Calculated properties

Formula  Space group  Case  Theory  Remark  Result  experimental value
Ti3CoRu2Si3  Amm2  -  GGA-PBEsol  doubtful: the average over energy may be far from the value at the Fermi level itself, and can even change the other way  N(E) within ~0.4 eV of EF 0.673 states/eV per atom  -
TaWMo2N4  P-3m1  -  r²SCAN+D3(BJ)  -  N(E) within ~0.4 eV of EF 0.346 states/eV per atom  -
SrPdSb  I4_1md  calcium dopant on a strontium site, 1 in every 10 substituted  r²SCAN  -  N(E) within ~0.4 eV of EF 0.419 states/eV per atom  -
TiMo2Al  F-43m  -  PET-OMat-S (machine-learned potential)  -  softest optical mode frequency at q = 0 (negative if unstable) 166.4 cm⁻¹  -
RbCrO3Cl  P21/c  neutral Li interstitial, 24-atom cell  MGGAC  -  M_tot per cell 1 μ_B; largest single-site spin moment (m_max) 0.568 μ_B  -
BaSr2O3  Immm  -  HSE  doubtful  electron effective mass 0.50 m₀  -
ThSiSe  I4/mmm  neutral missing selenium atom, 30-atom host supercell, chemical potentials taken from the elemental phases  r²SCAN  -  E_form 4.25 eV  -
W5Mo  C2/m  -  PET-OMAD-S (machine-learned potential)  -  mean atomic volume 15.6 Å³/atom  -
Sc2GaTe  Cmcm  (010) slab, 11.0 Å thick film  MS0  -  work function φ 3.75 eV  -
scheelite scandium vanadate  -  (101) slab, 8.8 Å thick film  HISS  -  theoretical direct gap Eg,dir 5.222 eV  bulk ScVO4 (I41/amd): optical gap = 3.49 eV (77 K, lowest band of the luminescence excitation spectrum)
BaAu2Bi4  P4_2/mnm  -  MACE-MPA-0 (machine-learned potential)  -  G_Hill 12.53 GPa; Young's modulus (Voigt–Reuss–Hill average) 34.65 GPa; c11 66.64 GPa; c12 42.54 GPa; c13 39.97 GPa; c33 63.11 GPa  -
InTeS  Cmcm  (001) slab, 14.2 Å thick film  DFT-LDA  -  N(E) within ~0.2 eV of EF 0.290 states/eV per atom  -
TiV  P4/nmm  (001) slab, 6.4 Å thick film  r²SCAN+D3(BJ)  -  specific surface energy 1.92 J/m²  -
YbPdPb  P-62m  (10-10) surface, 20.3 Å film  HSE  -  theoretical E_gap 0.00 eV  -
B2 osmium monosilicide  -  neutral missing osmium atom, silicon-rich, 32 atoms/cell  TPSS  -  E_form 1.40 eV  -
SnS2  Fd-3m  -  r²SCAN  -  mean atomic volume 23.7 Å³/atom  -
Pd2AgGa  P4/mmm  (110) slab, 4.1 Å thick film  r²SCAN  -  work function φ 4.38 eV  -
Sc2Si3  Fdd2  lutetium dopant on a scandium site, 1 in every 12 substituted  r²SCAN  -  a 9.049 angstrom; b lattice parameter 13.76 angstrom; c-axis lattice parameter 5.342 angstrom; mean dopant-site bond length (CN = 9) 2.892 angstrom; relative variation of the volume per atom 0.713 %  -
CaTi3Bi4  Fmmm  -  r²SCAN+rVV10  -  N(E) within ~0.4 eV of EF 0.446 states/eV per atom  -
Pb4Cd3S3Se4  Cm  -  GGA-PBEsol  -  formation enthalpy -0.50 eV/atom  -
Be6SeS5  P31m  -  r²SCAN+D3(BJ)  -  formation enthalpy -1.08 eV/atom  -
Cd3Zn2S2Se3  R3m  (11-20) slab, 4.1 Å thick film  HSE  -  average nearest-neighbor distance ⟨dNN⟩ 2.406 angstrom; film thickness measured between the outermost atomic centers 2.784 angstrom; closest atom–atom distance 2.258 angstrom  -
HfW2MoSi7As  Amm2  middle pair  WC  -  N(E) within ~0.4 eV of EF 0.276 states/eV per atom  -
TlSbSe2  P1  neutral antimony on the thallium site (site 1 of 2), 32-atom host supercell, chemical potentials taken from the elemental phases  PET-MAD-S 1.6 (machine-learned potential)  -  E_form 1.56 eV  -